crystal; space group; case; method; remark; result; experiment
intermetallic TiNb2Mo5; #8; -2.4% biaxial strain in the (001) plane, other dimensions held; PBE; -; calculated band-gap energy 0.00 eV; -
hexagonal-diamond Ge; P63/mmc; +1% uniaxial strain along [11-20]; Tersoff (force field); -; lowest optical phonon frequency at Γ (imaginary shown as negative) 109.7 cm-1; -
TaSi3C2Ge2; P3m1; -; LDA; -; formation enthalpy 0.18 eV/atom; -
ordered inverse spinel Mg2TiO4; -; -4.5% biaxial strain in the (001) plane, other dimensions held; PET-OMat-S (machine-learned potential); -; "elastic strain energy 49.23 meV per atom; average in-plane stress (tensile positive) -17.37 GPa"; -
BaCdPF; #129; -; PBE; without LO-TO splitting; maximum zone-center phonon frequency (no LO-TO splitting) 280 cm-1; -
LaLuO3; P3m1; -; RPBE; -; calculated lowest direct band-gap energy E_dir 4.281 eV; LaLuO3 (perovskite, Pnma): optical gap = 5.6 eV
TiPdZn2; P4/mmm; -; r2SCAN; -; "density of electronic states g(E) within roughly 0.2 eV on either side of the Fermi level 0.737 states/eV per atom; mean Fermi velocity ⟨vF⟩ 3.625 10⁵ m/s"; -
As2SiTeO8; Pm; -; rev-vdW-DF2; -; V/N 14.8 A^3/atom; -
Na2Al2SiGe; #99; -; PET-OMat-S (machine-learned potential); -; "Voigt–Reuss–Hill shear modulus 22.25 GPa; VRH-averaged elastic modulus E 55.90 GPa; elastic modulus C11 76.62 GPa; elastic modulus C12 27.38 GPa; elastic modulus C13 18.38 GPa; elastic modulus C33 64.90 GPa"; -
Co; Fm-3m; spins ferromagnetic; PBEsol; -; magnetic moment per atom 1.61 μB/atom; Co (fcc, Fm-3m): saturation moment per atom = 1.7 μB (bulk phase value)
GeSi3O8; #160; -; HSE06; -; calculated lowest direct band-gap energy E_dir 6.592 eV; -
hexagonal close-packed Nb; -; -; PET-OMat-S (machine-learned potential); -; V/N 18.9 A^3/atom; Nb (Im-3m): volume = 17.98 Å³/atom (diffraction)
Sr2TiPbO6 (strontium titanium lead oxide); #87; -; LAK; doubtful: it includes the strain energy of another functional's geometry; formation enthalpy -2.70 eV/atom; -
GeBi3SbTe7; P3m1; at 4 GPa; rev-vdW-DF2; -; relative change in volume ΔV/V0 -8.305 %; -
Bi7AsS4; #156; -; PBE+D3(BJ); -; density of electronic states g(E) within roughly 0.4 eV on either side of the Fermi level 0.346 states/eV per atom; -
LuTlSeTe; #160; -; PBE; -; calculated lowest direct band-gap energy E_dir 1.701 eV; -
TiS; P63/mmc; -; rVV10; doubtful: it includes the strain energy of another functional's geometry; formation enthalpy -1.47 eV/atom; formation enthalpy = -269 kJ/mol (hexagonal, 298 K)
Hf2VS6 (hafnium vanadium sulfide); #12; +3.6% biaxial strain in the (010) plane; PBE+D3(BJ); -; "lattice parameter a 13.37 Å; unit-cell parameter b 3.454 Å; cell length c 8.556 Å; volumetric mass density 5.235 g cm⁻³; avg. NN distance rNN 2.462 Å; smallest first-neighbour distance of vanadium 2.406 Å"; -
Rb4Cl3Br; Pmmm; on the lattice of Cs4Cl3Br; HSE06@PBE; -; calculated band-gap energy 5.45 eV; -
intermetallic GaIn; #166; -; PBE; -; "volumetric mass density 6.536 g cm⁻³; avg. NN distance rNN 3.081 Å; lattice parameter a 3.365 Å; cell length c 14.35 Å; average Ga-site bond length (12 nearest neighbors) 3.223 Å"; -
MnTe (manganese telluride); #194; +2% biaxial strain in the (0001) plane; PBEsol; -; "mean Fermi velocity ⟨vF⟩ 3.219 10⁵ m/s; highest spin magnetic moment among all atomic sites 3.642 μ_B; elastic strain energy 2.921 meV per atom; average in-plane stress (tensile positive) 1.363 GPa"; MnTe (P63/mmc): ordered moment = 4.62 μB (for Mn, at 2 K, by neutron diffraction, on a single crystal)
SnGe2Si5; #156; at 6 GPa; PET-OMat-S (machine-learned potential); -; V/N 21.2 A^3/atom; -
HfTi2SiO8; #47; -; r2SCAN; -; electron band mass 1.01 m₀; -
NbS2Cl2; C2/m; -3.6% uniaxial strain along [001]; PBE; -; hole conductivity effective mass (directional harmonic mean) 2.049 m₀; -